Calculated properties

With GGA-PBEsol, we obtain for FeSi2 [Fm-3m] an average volume per atom of 12.7 Å³ per atom. As measured, FeSi2 (P4/mmm) has a volume of 12.88 Å³/atom (diffraction).